First-principles data

Crystal & Space group & System & Method & Remark & Result & experiment \\
\hline
cubic In$_2$O & Pn-3m & - & r2SCAN & - & volume 21.3 Å³ per atom & - \\
monoclinic Li$_2$MnO$_3$ & - & - & PBEsol & not the ground state & largest spin moment on one atom 2.412 μB & ordered moment 2.345 μB (for Mn, 6 K, neutron powder diffraction) \\
orthorhombic Si$_2$CN$_4$ & Aea2 & (001) in-plane biaxial strain of -2.4% & PBEsol & - & longest distance from Si to its first shell of neighbours 1.725 Å; strain normal to the (001) plane 0.297 % & - \\
orthorhombic PbHg$_2$Zn$_2$S$_5$ & Imm2 & - & MACE-MPA-0 (machine-learned potential) & - & volume 25.1 Å³ per atom & - \\
rhombohedral ZnSnN$_2$ & R3m & (11-20) in-plane biaxial strain of +2.25% & SevenNet-0 (machine-learned potential) & - & volume 14.5 Å³ per atom & - \\
hexagonal NaMo$_3$Se$_3$ & P6$_3$/m & (11-20) in-plane biaxial strain of -1% & PBE & - & strain normal to the (11-20) plane 0.989 % & - \\
MoSSe & P-6m2 & -2% biaxial strain in the (0001) plane & GFN1-xTB (tight binding) & doubtful: it relaxed to a cell whose proportions differ from the given one's by over 8%; without LO-TO splitting & top optical phonon 401 cm⁻¹ & MoSSe (P3m1): highest zone-centre phonon 442 cm⁻¹ (film, 1 layer, 10 K, Raman) \\
rhombohedral GeSiC$_2$ & R3m & - & HSEsol & - & calculated smallest direct gap 1.979 eV & - \\
cubic WMn$_2$Sn & Fm-3m & (001) in-plane biaxial strain of +3.6% & PET-MAD-S 1.6 (machine-learned potential) & - & volume 14.4 Å³ per atom & unstrained WMn2Sn (Fm-3m): volume 15.75 Å³/atom (diffraction) \\
tetragonal ZnSbAsO & P4/nmm & at a pressure of 6 GPa & r2SCAN & - & volume 16.0 Å³ per atom & - \\
monoclinic Mg$_3$Be$_3$Zn$_2$S$_8$ & C2/m & - & MACE-MPA-0+D3(BJ) (machine-learned potential) & - & volume 16.4 Å³ per atom & - \\
trigonal SnSi$_5$Ge$_6$ & P3m1 & (0001) in-plane biaxial strain of +1.5% & HSE06 & - & calculated band gap 0.00 eV & - \\
rock-salt InSe & - & - & PBEsol & - & bulk modulus 60 GPa & bulk modulus 51.2 GPa (rock-salt, high-pressure phase, equation of state extrapolated to zero pressure, powder XRD) \\
orthorhombic Pb$_2$ZrTiO$_6$ & Pmm2 & - & WC & doubtful & hole mass (harmonic mean over directions) 0.512 m_e & - \\
orthorhombic TiZrGe & Cmcm & - & RPBE & - & volume 18.9 Å³ per atom & - \\
trigonal HgSiN$_2$ & P3m1 & - & r2SCAN & - & volume 12.3 Å³ per atom & - \\